We ran r2SCAN+rVV10 on tetragonal Yb2HfZrSb2 in #115 and found that its enthalpy of formation is -0.89 eV per atom.

When Zr2AsS2 in R-3m is calculated with r2SCAN, the magnetization M is 0.00 Bohr magnetons per atom.

When cubic Nd6Cu16Al7 in #225 is calculated with r2SCAN, the volume is 16.8 Å3/atom.

We ran r2SCAN on Ac4Sb3 in I-43d and found that its density is 8.24 g cm⁻³, its energy relative to competing phases is 72 meV per atom, its cohesive energy is 4.33 eV per atom and its DOS at EF is 1.12 per eV per atom.

When rhombohedral Cs2Pt3Pb5 in #166 is calculated with PBE, the calculated band gap is 0.00 eV.

We ran r2SCAN on LuNiSi3 in I4mm and found that its enthalpy of formation is -0.53 eV per atom.

We ran PBEsol (on a learned potential's structures, which DFT didn't relax again where its forces were small, with any size correction from that potential's own relaxations) on tetragonal NaVN2 in #122 (ion: Na, by: vacancy, directions: 3) and found that its 3D Na vacancy migration barrier is 0.10 eV.

We ran r2SCAN (on a learned potential's structures, which DFT didn't relax again where its forces were small, with any size correction from that potential's own relaxations) on chalcopyrite MgSiAs2 (ion: Mg, by: vacancy, directions: 3) and found that its 3D Mg vacancy migration barrier is 0.53 eV.

We ran r2SCAN hyperfine tensors in a cluster-correlation expansion on the NV⁻ colour centre in diamond strained by (+0.1, +0.1, 0)% with one back-position Si atom, 0.53% carbon-13 and 10% silicon-29 and found that its T2,Ramsey is 3.26 µs and its spin–spin relaxation time T2 (Hahn echo) is 1.83 ms.

When B20 FeGe in #198 is calculated with r2SCAN, the largest atomic magnetic moment is 2.26 μ_B, the magnetization is 0.00 T, the modulus of the electron spin polarization P(EF) is 0.0 % and the energy of the lowest non-ferromagnetic order relative to the ferromagnetic state is -16 meV per magnetic atom. Measurements on it find an ordered moment of 1 μB (cubic B20, for Fe, quoted from earlier work) and a saturation moment per atom of 0.5 μB (cubic B20).

We ran r2SCAN+rVV10 on the (001) surface plane of tetragonal ThNTe in #139 and found that its vacuum work function is 6.40 eV.

When ZB-AlGaN2 of thickness 20 µm with 2.8 × 10¹⁶ dopants per cm³ is calculated with PBEsol, the energy of formation from the binary constituents is 16.0 meV per atom.